Ba2In2O5 (C2/c, no. 15) / DFT-r2SCAN / atomic volume 16.6 A^3/atom; vs measured: Ba2In2O5 (Ima2): volume = 16.97 Å³/atom (diffraction)
LiY(BH4)4 (P-42m, no. 111) / r2SCAN+rVV10 / atomic volume 9.4 A^3/atom
La2Pd2O7 (Fd-3m, no. 227) / DFT-r2SCAN / atomic volume 13.2 A^3/atom
Ba2NiP2 (C2/m, no. 12) / r2SCAN+rVV10 / atomic volume 24.9 A^3/atom